Computed values

| compound | space group | observed | functional | remark | result |
|---|---|---|---|---|---|
| cobalt sulfate | Cmcm | - | Boltzmann equation in the hybrid HSE06 | without scattering by spins | κL anisotropy (max/min) at 300 K from the HSE06 phonon BTE 1.57; HSE06 Boltzmann-transport lattice thermal conductivity κl along the poorest-conducting direction at 300 K 3.67 W m⁻¹ K⁻¹; orientationally averaged κph at T = 300 K from the BTE with HSE06 force constants 4.63 W m⁻¹ K⁻¹ |
| Se7Sn5 | C2/m | - | Boltzmann equation in the hybrid HSE06+D3 | without scattering by electrons | κL anisotropy (max/min) at 300 K from the HSE06 phonon BTE 2.83; HSE06 Boltzmann-transport lattice thermal conductivity κl along the poorest-conducting direction at 300 K 0.62 W m⁻¹ K⁻¹; average lattice thermal conductivity at 300 K (HSE06) 1 W m⁻¹ K⁻¹ |
| α-MnMoO4-type chromium vanadate | - | - | Boltzmann equation in the hybrid HSE06 | without scattering by spins | κL anisotropy (max/min) at 300 K from the HSE06 phonon BTE 1.24; HSE06 Boltzmann-transport lattice thermal conductivity κl along the poorest-conducting direction at 300 K 10.29 W m⁻¹ K⁻¹; orientationally averaged κph at T = 300 K from the BTE with HSE06 force constants 11.49 W m⁻¹ K⁻¹; directionally averaged HSE06 κL at 300 K with 50 nm grains 5.3 W m⁻¹ K⁻¹ |
| BaMn2O4 | P2_1/m | - | Boltzmann equation in the hybrid HSE06 | without scattering by spins | κL anisotropy (max/min) at 300 K from the HSE06 phonon BTE 3.62; HSE06 Boltzmann-transport lattice thermal conductivity κl along the poorest-conducting direction at 300 K 2.75 W m⁻¹ K⁻¹; orientationally averaged κph at T = 300 K from the BTE with HSE06 force constants 5.29 W m⁻¹ K⁻¹; directionally averaged HSE06 κL at 300 K with 20 nm grains 3.51 W m⁻¹ K⁻¹ |
| Mg2S3Zn | Cc | - | Boltzmann equation in the hybrid HSE06 | - | κL anisotropy (max/min) at 300 K from the HSE06 phonon BTE 1.21; lowest principal lattice thermal conductivity κ_lat at T = 300 K with the HSE06 hybrid functional 11.6 W m⁻¹ K⁻¹; mean relative phonon linewidth at 300 K (BTE, HSE06) 0.86 %; orientationally averaged κph at T = 300 K from the BTE with HSE06 force constants 12.80 W m⁻¹ K⁻¹ |
| CaMnSi | P4/nmm | - | Boltzmann equation in the hybrid HSE06 | without scattering by spins, k-mesh untested | κL anisotropy (max/min) at 300 K from the HSE06 phonon BTE 1.43; HSE06 Boltzmann-transport lattice thermal conductivity κl along the poorest-conducting direction at 300 K 6.82 W m⁻¹ K⁻¹; average lattice thermal conductivity at 300 K (HSE06) 8.76 W m⁻¹ K⁻¹ |
| vanadium monoxide | Pmmn | - | Boltzmann equation in the hybrid HSE06 | without scattering by spins | κL anisotropy (max/min) at 300 K from the HSE06 phonon BTE 1.37; HSE06 Boltzmann-transport lattice thermal conductivity κl along the poorest-conducting direction at 300 K 49.38 W m⁻¹ K⁻¹; average lattice thermal conductivity at 300 K (HSE06) 58.3 W m⁻¹ K⁻¹ |
| Sr5CaO6 | C2/m | - | Boltzmann equation in the hybrid HSE06 | - | κL anisotropy (max/min) at 300 K from the HSE06 phonon BTE 1.25; HSE06 Boltzmann-transport lattice thermal conductivity κl along the poorest-conducting direction at 300 K 5.26 W m⁻¹ K⁻¹; mean relative phonon linewidth at 300 K (HSE06) 3.2 %; average lattice thermal conductivity at 300 K (HSE06) 5.78 W m⁻¹ K⁻¹ |
| Al2GaP3 | Cc | - | Boltzmann equation in the hybrid HSE06 | - | κL anisotropy (max/min) at 300 K from the HSE06 phonon BTE 1.18; HSE06 Boltzmann-transport lattice thermal conductivity κl along the poorest-conducting direction at 300 K 36.23 W m⁻¹ K⁻¹; mean relative phonon linewidth at 300 K (BTE, HSE06) 0.41 %; orientationally averaged κph at T = 300 K from the BTE with HSE06 force constants 39.94 W m⁻¹ K⁻¹; directionally averaged HSE06 κL at 300 K with 20 nm grains 5.46 W m⁻¹ K⁻¹ |
| BaCuF7In | C2/c | - | Boltzmann equation in the hybrid HSE06 | without scattering by spins | κL anisotropy (max/min) at 300 K from the HSE06 phonon BTE 2.07; HSE06 Boltzmann-transport lattice thermal conductivity κl along the poorest-conducting direction at 300 K 0.83 W m⁻¹ K⁻¹; average lattice thermal conductivity at 300 K (HSE06) 1.3 W m⁻¹ K⁻¹ |
| Ba2MnO6Te | Fm-3m | - | Boltzmann equation in the hybrid HSE06 | without scattering by spins | κL anisotropy (max/min) at 300 K from the HSE06 phonon BTE 1.00; HSE06 Boltzmann-transport lattice thermal conductivity κl along the poorest-conducting direction at 300 K 5.05 W m⁻¹ K⁻¹; orientationally averaged κph at T = 300 K from the BTE with HSE06 force constants 5.05 W m⁻¹ K⁻¹ |
| InS3Si | P-31m | - | Boltzmann equation in the hybrid HSE06+D3 | relaxed again to a c axis 7% shorter than its try's | κL anisotropy (max/min) at 300 K from the HSE06 phonon BTE 2.48; proportion of lattice thermal conductivity due to interband phonon tunnelling at 300 K (Boltzmann transport, HSE06) 2.92 %; mean relative phonon linewidth at 300 K (BTE, HSE06) 1.96 %; HSE06 Boltzmann-transport lattice thermal conductivity κl along the poorest-conducting direction at 300 K 2.77 W m⁻¹ K⁻¹; average lattice thermal conductivity at 300 K (HSE06) 5.5 W m⁻¹ K⁻¹ |
| delafossite cuprous ferrite | - | thermal conductivity 6 W/(m K) (304 K) | Boltzmann equation in the hybrid HSE06 | without scattering by spins | κL anisotropy (max/min) at 300 K from the HSE06 phonon BTE 2.03; HSE06 Boltzmann-transport lattice thermal conductivity κl along the poorest-conducting direction at 300 K 17.87 W m⁻¹ K⁻¹; orientationally averaged κph at T = 300 K from the BTE with HSE06 force constants 24.00 W m⁻¹ K⁻¹ |
| MgMnTe2 | P-4m2 | - | Boltzmann equation in the hybrid HSE06 | without scattering by spins | κL anisotropy (max/min) at 300 K from the HSE06 phonon BTE 1.08; HSE06 Boltzmann-transport lattice thermal conductivity κl along the poorest-conducting direction at 300 K 11.80 W m⁻¹ K⁻¹; average lattice thermal conductivity at 300 K (HSE06) 12.13 W m⁻¹ K⁻¹ |
| gadolinium vanadate | I4_1/amd | thermal conductivity 11.37 W/(m K) (zircon type, along c) | Boltzmann equation in the hybrid HSE06 | without scattering by spins | κL anisotropy (max/min) at 300 K from the HSE06 phonon BTE 1.26; HSE06 Boltzmann-transport lattice thermal conductivity κl along the poorest-conducting direction at 300 K 7.07 W m⁻¹ K⁻¹; average lattice thermal conductivity at 300 K (HSE06) 7.7 W m⁻¹ K⁻¹ |
| O4TiV2 | Fd-3m | - | Boltzmann equation in the hybrid HSE06 | without scattering by spins | κL anisotropy (max/min) at 300 K from the HSE06 phonon BTE 1.00; HSE06 Boltzmann-transport lattice thermal conductivity κl along the poorest-conducting direction at 300 K 28.95 W m⁻¹ K⁻¹; orientationally averaged κph at T = 300 K from the BTE with HSE06 force constants 28.95 W m⁻¹ K⁻¹; directionally averaged HSE06 κL at 300 K with 50 nm grains 11.6 W m⁻¹ K⁻¹ |
| Bi2Sn2Te5 | P-3m1 | - | Boltzmann equation in the hybrid HSE06+D3 | relaxed again to a volume 9% smaller than its try's | κL anisotropy (max/min) at 300 K from the HSE06 phonon BTE 1.46; proportion of lattice thermal conductivity due to interband phonon tunnelling at 300 K (Boltzmann transport, HSE06) 11.54 %; mean relative phonon linewidth at 300 K (BTE, HSE06) 2.00 %; HSE06 Boltzmann-transport lattice thermal conductivity κl along the poorest-conducting direction at 300 K 1.52 W m⁻¹ K⁻¹; average lattice thermal conductivity at 300 K (HSE06) 2 W m⁻¹ K⁻¹ |
| AlSe3Si | P-31m | - | Boltzmann equation in the hybrid HSE06+D3 | relaxed again to a c axis 7% shorter than its try's | κL anisotropy (max/min) at 300 K from the HSE06 phonon BTE 5.41; proportion of lattice thermal conductivity due to interband phonon tunnelling at 300 K (Boltzmann transport, HSE06) 2.33 %; mean relative phonon linewidth at 300 K (BTE, HSE06) 1.42 %; HSE06 Boltzmann-transport lattice thermal conductivity κl along the poorest-conducting direction at 300 K 2.48 W m⁻¹ K⁻¹; orientationally averaged κph at T = 300 K from the BTE with HSE06 force constants 9.78 W m⁻¹ K⁻¹; directionally averaged HSE06 κL at 300 K with 20 nm grains 3.02 W m⁻¹ K⁻¹ |
| copper chromite | I4_1/amd | - | Boltzmann equation in the hybrid HSE06 | without scattering by spins | κL anisotropy (max/min) at 300 K from the HSE06 phonon BTE 1.27; HSE06 Boltzmann-transport lattice thermal conductivity κl along the poorest-conducting direction at 300 K 6.05 W m⁻¹ K⁻¹; average lattice thermal conductivity at 300 K (HSE06) 7.12 W m⁻¹ K⁻¹ |
| In2SeSn | I-42d | - | Boltzmann equation in the hybrid HSE06 | without scattering by electrons | κL anisotropy (max/min) at 300 K from the HSE06 phonon BTE 1.08; HSE06 Boltzmann-transport lattice thermal conductivity κl along the poorest-conducting direction at 300 K 3.64 W m⁻¹ K⁻¹; average lattice thermal conductivity at 300 K (HSE06) 3.8 W m⁻¹ K⁻¹ |
| CrF7MgSr | P2_1/c | - | Boltzmann equation in the hybrid HSE06 | without scattering by spins | κL anisotropy (max/min) at 300 K from the HSE06 phonon BTE 1.43; HSE06 Boltzmann-transport lattice thermal conductivity κl along the poorest-conducting direction at 300 K 0.99 W m⁻¹ K⁻¹; average lattice thermal conductivity at 300 K (HSE06) 1.2 W m⁻¹ K⁻¹ |
| spinel MnFe2O4 | Fd-3m | - | Boltzmann equation in the hybrid HSE06 | without scattering by spins | κL anisotropy (max/min) at 300 K from the HSE06 phonon BTE 1.00; lowest principal lattice thermal conductivity κ_lat at T = 300 K with the HSE06 hybrid functional 14.88 W m⁻¹ K⁻¹; orientationally averaged κph at T = 300 K from the BTE with HSE06 force constants 14.88 W m⁻¹ K⁻¹ |
| CTeY2 | P6_3/mmc | - | Boltzmann equation in the hybrid HSE06 | without scattering by electrons; metallic, and in good metals electrons carry most of the heat; the lattice part leaves out scattering by electrons, so may be too high | κL anisotropy (max/min) at 300 K from the HSE06 phonon BTE 1.15; HSE06 Boltzmann-transport lattice thermal conductivity κl along the poorest-conducting direction at 300 K 5.17 W m⁻¹ K⁻¹; average lattice thermal conductivity at 300 K (HSE06) 5.4 W m⁻¹ K⁻¹ |
| AsBaFZn | P4/nmm | - | Boltzmann equation in the hybrid HSE06 | - | κL anisotropy (max/min) at 300 K from the HSE06 phonon BTE 1.48; HSE06 Boltzmann-transport lattice thermal conductivity κl along the poorest-conducting direction at 300 K 2.84 W m⁻¹ K⁻¹; mean relative phonon linewidth at 300 K (HSE06) 2.4 %; orientationally averaged κph at T = 300 K from the BTE with HSE06 force constants 3.74 W m⁻¹ K⁻¹ |